DFT results

| compound | theory | volume [Å³/atom] | measured |
|---|---|---|---|
| anti-ReO3 cuprous nitride | SevenNet-l3i5 (machine-learned potential) | 13.9 | volume 13.87 Å³/atom (diffraction) |